Computed values

| Formula | Symmetry | System | measured | Method | Remark | Volume [Å³/atom] |
|---|---|---|---|---|---|---|
| GaAl3As2P2 | Pm | - | - | r2SCAN | - | 21.6 |
| GeSb4Se7 | P-3m1 | at 4 GPa | - | vdW-DF-cx | - | 24.7 |
| RuNiCu5Al | Pmm2 | at 2 GPa | - | r2SCAN | - | 11.8 |
| C9H5N | P-1 | at 1 GPa | C9H5N (P-1) at ambient pressure: volume = 11.28 Å³/atom (120 K, diffraction) | r2SCAN+D3(BJ) | - | 10.0 |
| Cd2Si2PAs3 | Cm | P1 order with 50% unlike pairs | - | PBEsol | - | 23.3 |
| SrAsH | R3m | -0.75% biaxial strain in the (0001) plane | - | r2SCAN-L | - | 21.9 |
| C26H8Cl2F14N2O4 | P-1 | - | - | r2SCAN+D3(BJ) | - | 11.2 |
| polar orthorhombic ZrO2 | - | -1.5% biaxial strain in the (010) plane | unstrained ZrO2 (Pca21): volume = 11.28 Å³/atom (diffraction) | r2SCAN | - | 11.2 |
| C2H4FNS | P-1 | - | - | r2SCAN+D3(BJ) | doubtful | 10.9 |
| InGa4As4Sb | Cm | - | - | r2SCAN | - | 25.0 |
| Zr3TaNb8 | R3m | - | - | SevenNet-0 (machine-learned potential) | - | 20.0 |
| TiSn3SSe7 | P3m1 | - | - | HSE06+D3 | - | 25.2 |
| Zr4AgIn3 | P4/mmm | - | - | r2SCAN+SOC | - | 21.4 |
| NaPbMnH6 | F-43m | - | - | WC | - | 10.4 |
| LaIn2 | Cmmm | - | - | SevenNet-l3i5 (machine-learned potential) | - | 28.2 |
| Ni2AuAgSb4 | P2/m | - | - | r2SCAN+rVV10 | - | 20.1 |
| Mn4Ni3Al | Immm | - | - | PBEsol | doubtful | 11.1 |
| V2SnPt2Se10 | Cm | - | - | rVV10 | - | 22.8 |
| Cs2MoOCl5 | I4mm | - | - | HSE06 | - | 31.7 |
| AgC5N6H3 | P2_1/c | +2.4% uniaxial strain along [001] | unstrained AgC5N6H3 (P21/c): volume = 10.72 Å³/atom (273 K, diffraction) | r2SCAN | - | 10.8 |
| Ta2Se5 | Pmmn | -2% biaxial strain in the (001) plane | - | PET-MAD-S 1.6+D3(BJ) (machine-learned potential) | - | 31.5 |
| Hf2ReS3Se3 | Cm | -0.5% biaxial strain in the (001) plane | - | HSE06+D3(BJ) | - | 20.2 |
| Li2MoO4 | Fd-3m | - | Li2MoO4 (R-3): volume = 13.49 Å³/atom (150 K, diffraction) | PBEsol+U | - | 10.6 |
| BaTa2O6 | C2/m | - | - | HSE06 | - | 15.7 |